Computed values

Task: estimate the vdW-DF-cx result for fluorapatite (calcium fluoride phosphate).
Answer: C33 186 GPa, C44 31.7 GPa and C66 49.4 GPa
In experiments on it, the C33 is 180.5 GPa (fluorapatite, sonic velocity), the C44 is 44.3 GPa (apatite) and the C66 is 49.5 GPa (fluorapatite, sonic velocity).

Q: What does PBE give for tetragonal bismuth oxyiodide?
A: The volume is 28.3 Å^3/atom.
When BiOI (P4/nmm) is measured, the volume is 24.16 Å³/atom (diffraction).